Formula  Symmetry  Theory  Remark  Result  measured
Gd2Te4O11  No. 15  r2SCAN meta-GGA  -  largest site-resolved magnetic moment 6.87 Bohr magnetons; saturation magnetic polarisation Js 0.00 T; energy gain of the FM state over the most stable alternative spin configuration -1 meV per magnetic atom  -
V3MoO4(PO4)4  No. 3  r2SCAN+rVV10  the magnetic order is undecided  largest site-resolved magnetic moment 0.36 Bohr magnetons; saturation magnetic polarisation Js 0.04 T; energy gain of the FM state over the most stable alternative spin configuration 0.0 meV per magnetic atom  -
intermetallic Gd3Ru2In4  No. 174  r2SCAN meta-GGA  the magnetic order is undecided  largest site-resolved magnetic moment 7.14 Bohr magnetons; saturation magnetic polarisation Js 1.28 T; Fermi-level spin polarization magnitude 11 %; energy gain of the FM state over the most stable alternative spin configuration 14 meV per magnetic atom  -
CeAuAl3  I4mm  r2SCAN meta-GGA  the magnetic order is undecided  largest site-resolved magnetic moment 0.96 Bohr magnetons; saturation magnetic polarisation Js 0.00 T; Fermi-level spin polarization magnitude 0.00 %; energy gain of the FM state over the most stable alternative spin configuration -1 meV per magnetic atom  ordered moment 1.05 μB (for Ce, at 0.3 K, by neutron diffraction, on a powder)
yttrium vanadium molybdenum oxide Y16VMo15O48  No. 2  r2SCAN+U  -  largest site-resolved magnetic moment 1.67 Bohr magnetons; saturation magnetic polarisation Js 0.01 T; energy gain of the FM state over the most stable alternative spin configuration -54 meV per magnetic atom  -
intermetallic Nb2Fe3Co  No. 194  r2SCAN meta-GGA  the magnetic order is undecided  largest site-resolved magnetic moment 2.62 Bohr magnetons; saturation magnetic polarisation Js 1.27 T; Fermi-level spin polarization magnitude 17 %; energy gain of the FM state over the most stable alternative spin configuration 4 meV per magnetic atom  -
ErMn2Ge2  I4/mmm  r2SCAN+rVV10  4f moments left out  largest site-resolved magnetic moment 3.45 Bohr magnetons; saturation magnetic polarisation Js 0.00 T; Fermi-level spin polarization magnitude 0.00 %; energy gain of the FM state over the most stable alternative spin configuration -51 meV per magnetic atom  ordered moment 7.7 μB (for Er, 4.2 K, neutron powder diffraction)
MnAl2O4 spinel  Fd-3m  r2SCAN+U  -  largest site-resolved magnetic moment 4.01 Bohr magnetons; saturation magnetic polarisation Js 0.00 T; energy gain of the FM state over the most stable alternative spin configuration -28 meV per magnetic atom  ordered moment 3.58 μB (spinel, for Mn, 4.2 K, tetrahedral site, inversion 0.042, not corrected for inversion, neutron diffraction)
barium bismuth tungsten oxide Ba7BiW16O48  No. 1  r2SCAN+U  -  largest site-resolved magnetic moment 0.48 Bohr magnetons; saturation magnetic polarisation Js 0.18 T; energy gain of the FM state over the most stable alternative spin configuration 5 meV per magnetic atom  -
Ca8La8Co7PdNb8O48  No. 1  HSE06 hybrid DFT  the magnetic order is undecided  largest site-resolved magnetic moment 2.63 Bohr magnetons; saturation magnetic polarisation Js 0.04 T  -
Y4BS3  No. 166  r2SCAN+rVV10  the magnetic order is undecided  largest site-resolved magnetic moment 0.36 Bohr magnetons; saturation magnetic polarisation Js 0.04 T; Fermi-level spin polarization magnitude 34 %; energy gain of the FM state over the most stable alternative spin configuration 0.0 meV per magnetic atom  -
intermetallic MnFePd6  No. 123  r2SCAN meta-GGA  -  largest site-resolved magnetic moment 4.14 Bohr magnetons; saturation magnetic polarisation Js 0.93 T; Fermi-level spin polarization magnitude 45 %; energy gain of the FM state over the most stable alternative spin configuration 67 meV per magnetic atom  -
intermetallic Ti5AgSn3  No. 193  r2SCAN meta-GGA  the magnetic order is undecided  largest site-resolved magnetic moment 0.61 Bohr magnetons; saturation magnetic polarisation Js 0.15 T; Fermi-level spin polarization magnitude 2 %; energy gain of the FM state over the most stable alternative spin configuration 2 meV per magnetic atom  -
inverse trirutile V2WO6  -  r2SCAN meta-GGA  -  largest site-resolved magnetic moment 1.42 Bohr magnetons; saturation magnetic polarisation Js 0.00 T; energy gain of the FM state over the most stable alternative spin configuration -25 meV per magnetic atom  ordered moment 0.9 μB (for V, neutron powder diffraction)
manganese oxide Mn2O3  No. 73  r2SCAN meta-GGA  -  largest site-resolved magnetic moment 3.29 Bohr magnetons; saturation magnetic polarisation Js 0.00 T; energy gain of the FM state over the most stable alternative spin configuration -2.2 meV per magnetic atom  Mn2O3 (Pbca): ordered moment 3.3 μB (for Mn, 2 K, neutron powder diffraction)
lanthanum iron chromium oxide La2FeCrO6  No. 14  r2SCAN+U  -  largest site-resolved magnetic moment 3.93 Bohr magnetons; saturation magnetic polarisation Js 0.00 T; energy gain of the FM state over the most stable alternative spin configuration -110 meV per magnetic atom  -
intermetallic Ce4Ni3Ga16  No. 123  r2SCAN meta-GGA  -  largest site-resolved magnetic moment 0.80 Bohr magnetons; saturation magnetic polarisation Js 0.00 T; Fermi-level spin polarization magnitude 0.00 %; energy gain of the FM state over the most stable alternative spin configuration -16 meV per magnetic atom  -
Gd3N2S  No. 164  r2SCAN meta-GGA  the magnetic order is undecided  largest site-resolved magnetic moment 6.97 Bohr magnetons; saturation magnetic polarisation Js 0.79 T; Fermi-level spin polarization magnitude 2 %; energy gain of the FM state over the most stable alternative spin configuration -6 meV per magnetic atom  -
sodium barium tungsten oxide NaBa7W8O32  No. 82  B3LYP  -  largest site-resolved magnetic moment 0.12 Bohr magnetons; saturation magnetic polarisation Js 0.01 T  -
Zn7Ta8VO28  P1  r2SCAN meta-GGA  the magnetic order is undecided  largest site-resolved magnetic moment 2.02 Bohr magnetons; saturation magnetic polarisation Js 0.06 T; energy gain of the FM state over the most stable alternative spin configuration 0.0 meV per magnetic atom  -
L21 Rh2MnGe  -  r2SCAN meta-GGA  -  largest site-resolved magnetic moment 3.87 Bohr magnetons; saturation magnetic polarisation Js 1.06 T; Fermi-level spin polarization magnitude 83 %; energy gain of the FM state over the most stable alternative spin configuration 144 meV per magnetic atom  saturation moment per atom 1.07 μB (L2_1)
UNb2O7  Cmcm  r2SCAN meta-GGA  the magnetic order is undecided  largest site-resolved magnetic moment 1.58 Bohr magnetons; saturation magnetic polarisation Js 0.18 T; Fermi-level spin polarization magnitude 57 %; energy gain of the FM state over the most stable alternative spin configuration 1 meV per magnetic atom  -
CaY7Cr8Te8O48  No. 2  r2SCAN+U  the magnetic order is undecided  largest site-resolved magnetic moment 2.42 Bohr magnetons; saturation magnetic polarisation Js 0.14 T; Fermi-level spin polarization magnitude 99 %; energy gain of the FM state over the most stable alternative spin configuration -3 meV per magnetic atom  -
nickel vanadium oxide Ni2V4O9  No. 165  r2SCAN meta-GGA  -  largest site-resolved magnetic moment 1.53 Bohr magnetons; saturation magnetic polarisation Js 0.16 T; energy gain of the FM state over the most stable alternative spin configuration -49 meV per magnetic atom  -